With PBE+D3(BJ), we obtain for the (10-10) surface of TlSe (P63/mmc) (4.5 Å film) a vacuum work function of 5.29 eV.

Calculations on Zr substituting for Ta in TaSiAs (P4/nmm) (25% Zr) with DFT-r2SCAN yield a density of states within about 0.4 eV of the Fermi energy of 0.234 states/eV per atom.

With optB88-vdW, we obtain for Bi substituting for Se (site 3 of 6) in Pt4SSe6Te (P3m1) (1 in 24) (remark: doubtful: it includes the strain energy of another functional's geometry) a substitutional energy of 0.48 eV.

With DFT-r2SCAN, we obtain for sudovikovite (PtSe₂) a density of states within about 0.2 eV of the Fermi energy of 0.165 states/eV per atom.

Calculations on a (0 1 0)-oriented NbWMo surface (Fmm2) (4.5 Å film) with DFT-PBE yield a density of states within about 0.2 eV of the Fermi energy of 1.025 states/eV per atom.

With DFT-PBE, we obtain for antimony replacing silicon (Sb_{Si}) (site 1 of 2) in ordered Ge₀.₂₅Si₀.₇₅O₂ (Cmmm) (1 in 6) (remark: doubtful) a total magnetic moment per cell of 0.378 μ_B and a largest on-site spin moment of 0.168 μ_B.

Calculations on Pd₅InAs (P4/mmm) with DFT-PBE yield a unit-cell edge length a of 4.050 Å and a unit-cell edge length c of 7.087 Å. Experiment gives it a = 3.986, c = 6.981 Å (powder XRD).

Calculations on a sheet of HfPtS4 (P2/m) (2 layers) with r2SCAN+rVV10 (remark: doubtful: the cells may differ in a second way, such as a distortion that only some of them made, so their differences needn't come from the stated change) yield a calculated E_gap of 1.16 eV.

With DFT-PBEsol, we obtain for a (0 1 0)-oriented ordered Ge₀.₅Si₀.₅O₂ surface (Cmmm) (6.1 Å film) a CBM depth below vacuum of 5.44 eV.

Calculations on a (0 1 0)-oriented Na₂ZnHfO₄ surface (C2/m) (6.3 Å film) with DFT-r2SCAN yield a CBM depth below vacuum of 2.30 eV.

With DFT-PBE, we obtain for the (100) surface of TiVCo2Si2 (Pmn21) (7.2 Å film) a density of states within about 0.2 eV of the Fermi energy of 1.162 states/eV per atom.

Calculations on lonsdaleite (C) (P6₃/mmc) with revPBE+D3(BJ) yield a calculated widest gap in the density of states around E_F of 3.534 eV and a calculated energy gap between occupied and unoccupied states of 3.534 eV. Experiment gives C (diamond, Fd-3m) a band gap of 5.45 eV.

With DFT-PBEsol, we obtain for a (0 1 0)-oriented ZrTiNbN₃ surface (Imm2) (4.4 Å film) a density of states within about 0.2 eV of the Fermi energy of 0.510 states/eV per atom.

With DFT-HSE06, we obtain for ordered GeS₀.₅Se₀.₅ (P2₁/m) a calculated E_gap of 1.46 eV. Experimentally, GeS0.5Se0.5 (alloy, Pnma) has a band gap of 1.38 eV (polarised absorption and photoreflectance).

Calculations on Mn₂InB₂ (Cmmm) with DFT-PBEsol yield a density of states within about 0.4 eV of the Fermi energy of 0.730 states/eV per atom.

Calculations on a (101̄0)-oriented TiNb₃Ru₆Al₂ surface (P3̄m1) (3.8 Å film) with DFT-PBEsol yield a vacuum work function of 4.31 eV.